Calculated properties

Compound & Space group & System & expt. & Theory & Remark & Result \\
\hline
cobalt aluminide & R-3m & ferromagnetic & CoAl (Pm-3m): formation enthalpy -110 kJ/mol (thermochemical measurement) & PBEsol & doubtful: it includes the strain energy of another functional's geometry & formation energy per atom -0.2 eV/atom \\
Co3 Ge1 Si2 Ti3 & P-62m & - & - & MACE-MPA-0 (machine-learned potential) & - & Hill-averaged shear modulus GH 76.19 GPa; modulus of elasticity (Hill average) 200.6 GPa; single-crystal elastic constant C11 265.3 GPa; single-crystal elastic constant C12 119.5 GPa; single-crystal elastic constant C13 158.1 GPa; single-crystal elastic constant C33 234.2 GPa \\
In4NAs3 & Cmmm & - & - & PBE & - & electronic density of states near the Fermi level (within about 0.2 eV) 0.445 states/eV per atom \\
Al1 As3 In2 & I-4m2 & at the lattice parameters of In2AlP3 & - & PBE & - & bulk modulus B0 90 GPa \\